Q: What does DFT (PBEsol) give for the strontium calcium hafnium oxide Sr$_{3}$Ca$_{3}$HfO$_{8}$ in C2/m?
A: The conduction-band effective mass is 0.67 mₑ.

Experimentally, C10H10O4S2 (P-1) at ambient pressure has a volume of 10.29 Å³/atom (296 K, diffraction).
Task: estimate the SevenNet-l3i5+D3(BJ) (machine-learned potential) result for C$_{10}$H$_{10}$O$_{4}$S$_{2}$ in P-1 (at p = 4 GPa).
Answer: volume per atom 8.1 Å3/atom